DFT results

| Compound | Space group | System | expt. | Method | Calculated band gap [eV] |
|---|---|---|---|---|---|
| AlNbO4 | P21212, #18 | (010) surface plane, 9.9 Å thin film | - | HSEsol | 3.9 |
| corundum-type Ti2O3 | - | (11-20) surface plane, 7.6 Å thin film | bulk Ti2O3 (corundum, R-3c): band gap = 0.2 eV (optical conductivity) | HSE06 | 0.9 |
| FrTlCl3 | Fm-3m, #225 | - | - | PBEsol | 0.8 |
| Nb2Cu3Al | P63/mmc, #194 | (10-10) surface plane, 4.3 Å thin film | - | r2SCAN+D3(BJ) | 0.0 |
| HgTlCl | - | (100) film, about 9 Å thick (on the ordered crystal's own axes), with Br for the outermost Cl | - | HISS | 1.4 |
| rock salt SrPo | - | (001) surface plane, 16.9 Å thin film | - | HISS+SOC | 1.8 |
| HfPd2Au | P4/mmm, #123 | (110) surface plane, 4.8 Å thin film | - | HSE12s | 0.0 |
| RbHS | Cmcm, #63 | (100) surface plane, 7.3 Å thin film | - | PBEsol | 2.8 |